Compound  Symmetry  Case  Functional  Remark  Result  observed
brucite MgH2O2  -  +1.2% shear strain between [11-20] and [1-100]  r²SCAN+D3(BJ)  -  ΔE vs. the undeformed cell 0.229 meV/atom; τ 0.795 GPa  -
niccolite (nickel arsenide)  -  +2% biaxial strain in the (0001) plane, other dimensions held  DFT-LDA  -  N(E) within ~0.2 eV of EF 0.608 states/eV per atom; ΔE vs. the undeformed cell 11.57 meV/atom; average of the two in-plane principal stresses (tension taken as positive) 6.617 GPa  -
Ba2 Cl1 Cu1 O2  R-3m  -  AM05  without LO-TO splitting  highest-frequency Γ mode without LO–TO splitting 642 1/cm  -
B2 ZnCu  -  -  MACE-MPA-0 (machine-learned potential)  -  isotropic shear modulus μ (Hill approximation) 33.88 GPa; Young's modulus E in the Hill approximation 92.33 GPa; stiffness matrix element C11 120.7 GPa; stiffness matrix element C12 107.4 GPa; stiffness matrix element C44 83.71 GPa; Poisson's ratio (Hill) 0.362  shear modulus 36.9 GPa (298 K, Hill average of single-crystal elastic constants, ultrasonic), C11 140 GPa (0 K, ultrasonic pulse-echo down to 4.2 K), C12 109.7 GPa (bcc, single crystal, ordered), C44 82.4 GPa (298 K, adiabatic), Poisson's ratio 0.356 (298 K, adiabatic, Hill average of single-crystal elastic constants, ultrasonic); ZnCu (bcc): Young's modulus 98.067 GPa (polycrystal)
rocksalt magnesium selenide  Fm-3m  -  DFT (PBEsol)  -  bulk modulus K 66 GPa  bulk modulus 62.8 GPa (powder, energy-dispersive X-ray diffraction under pressure)
cubic strontium fluoride  Fm-3m  -  DFT (PBEsol)  -  bulk modulus K 74 GPa  bulk modulus 71.4 GPa (220 K)
TiSi2C3  I-4m2  +3% biaxial strain in the (001) plane  DFT (PBEsol)  -  electron effective mass 0.30 m₀  -
antifluorite rubidium telluride  Fm-3m  -  DFT (PBEsol)  -  lowest ω_opt(Γ) (< 0 if imaginary) 71.86 1/cm; relative permittivity εr (electronic contribution, averaged over directions) 3.522; directionally averaged long-wavelength refractive index 1.877; extraordinary minus ordinary refractive index 0.000  -
Mo2 Nb1 Ta1  P4/mmm  -  PET-OMAD-S (machine-learned potential)  -  isotropic shear modulus μ (Hill approximation) 54.88 GPa; Young's modulus E in the Hill approximation 151.4 GPa; stiffness matrix element C11 319.4 GPa; stiffness matrix element C12 152.5 GPa; stiffness matrix element C13 152.5 GPa; stiffness matrix element C33 321.0 GPa  -
C (carbon)  Fd-3m  +2% biaxial strain in the (001) plane, other dimensions held  DFT (PBEsol)  without LO-TO splitting  highest-frequency Γ mode without LO–TO splitting 1265 1/cm  unstrained C (diamond, Fd-3m): highest zone-centre phonon 1331 cm⁻¹ (Raman)
C1 Mo1 Nb1 Si1  P3m1  -  DFT (PBEsol)  -  N(E) within ~0.2 eV of EF 0.696 states/eV per atom; average electron speed at the Fermi level 2.748 10⁵ m/s; isotropic shear modulus μ (Hill approximation) 77.15 GPa; Young's modulus E in the Hill approximation 209.1 GPa; stiffness matrix element C11 288.5 GPa; stiffness matrix element C12 229.0 GPa  -
C1 Ta1 W1  R3m  -  SevenNet-l3i5 (machine-learned potential)  -  bulk modulus K 213 GPa  -
Au1 In2  Fm-3m  +3% biaxial strain in the (111) plane, other dimensions held  DFT (PBEsol)  -  electron-phonon resistivity at 300 K 8.7 μΩ-cm  unstrained Au1 In2 (Fm-3m): resistivity 6.3 μΩ cm (273 K)
Al1 Ga1 N2  R-3m  -0.8% uniaxial strain along [0001]  DFT-LDA  -  computed minimum direct energy gap 2.688 eV  -
2H-silicon carbide  -  +3% biaxial strain in the (10-10) plane  PET-OMAD-S (machine-learned potential)  -  ΔE vs. the undeformed cell 29.24 meV/atom; average of the two in-plane principal stresses (tension taken as positive) 14.40 GPa  -
Ga2 Li1 Sn1  Fm-3m  -  PET-OMat-S (machine-learned potential)  without LO-TO splitting  highest-frequency Γ mode without LO–TO splitting 176 1/cm  -
Cl4 Li3 Na1  Pm-3m  -  DFT (PBE)  -  formation energy per atom -1.82 eV/atom  -
marcasite-type ruthenium diarsenide  Pnnm  -  HSE06@PBE  -  computed minimum direct energy gap 1.341 eV  -
Mg1 Se2 Zn1  R-3m  -  HSE06@PBE  -  computed energy gap 1.15 eV  -
Al1 Ba1 H1 Si1  P3m1  -  HSE06@PBE  -  computed energy gap 1.16 eV  -
zincblende cadmium sulfide  F-43m  -  MACE-MPA-0+D3(BJ) (machine-learned potential)  -  formation energy per atom -0.68 eV/atom  formation enthalpy -148 kJ/mol (give or take 0.022, at 298 K, by oxide melt solution calorimetry)
Mg1 O2 Zn1  P4/mmm  -  DFT (r2SCAN)  -  electron effective mass 0.26 m₀  -
Cd1 Mg1 Te2  P3m1  -  PET-MAD-S 1.6+D3(BJ) (machine-learned potential)  -  average lattice thermal conductivity at 300 K 4.986 W/(m K); lattice thermal conductivity perpendicular to the c axis at 300 K 5.150 W/(m K); phonon thermal conductivity along the c-axis at 300 K 4.660 W/(m K); isotopically pure lattice thermal conductivity κ_pure at 300 K, averaged over x, y and z 5.102 W/(m K)  -
Cd3 S2 Se1  I-4m2  -  mBJ  -  electron effective mass 0.22 m₀  -